DFT results

compound	symmetry	system	measured	functional	calculated smallest valence-to-conduction band separation at the same k-point [eV]
1T-PtS2	P-3m1	-	-	HSE06+D3	1.42
antifluorite Na2Te	-	-	-	HSEsol	2.84
BiTeI	P3m1	-	BiTeI (P-3m1): band gap 0.38 eV	HSE06	2.09
CaZnOS	P63mc	-	band gap 3.7 eV (hexagonal)	PBE0	4.66
CsTa3O6(SeO3)2	P-3m1	at the r2SCAN geometry	-	HSE06 with spin-orbit coupling	4.10
BiVO2(SeO3)2	P21/c	-	-	LDA	2.14
β-NaFeO2-type LiGaSe2	-	at the r2SCAN geometry	band gap 3.65 eV (single crystal, 298 K)	r2SCAN with spin-orbit coupling	2.63
delafossite CuInO2	R-3m	-	-	HSE06+D3	2.77
K2CuNbS4	Fddd	on the r2SCAN+rVV10 structure	-	DD-RSH-CAM with spin-orbit coupling	4.21
Rb4Ge(P2Se6)2	Pca21	-	-	PBE	1.48
Mg3Al2Si3O12	Ia-3d	-	band gap 8.7 eV (pyrope, 300 K, normal-incidence specular reflectance)	r2SCAN0	8.59
layered Cs3Sb2I9	-	-	-	vdW-DF3-opt2	1.36
cubic BaF2	Fm-3m	-	smallest direct gap 11.0 eV (fluorite, single crystal, Γ15-Γ1 interband transition, above exciton peak, reflection spectra)	r2SCANh	8.51
LaRhO3	Pnma	-	band gap 1.6 eV (perovskite, approximate value)	PBE0	2.91
Gd2O3	Ia-3	-	Gd2O3 (C2/m): optical gap 5.1 eV (roughly, at an unstated temperature, by electron energy-loss spectroscopy, on a thinned polycrystal)	r2SCAN0	6.21
Ba3Bi2TeO9	P-3c1	-	-	MS2	2.42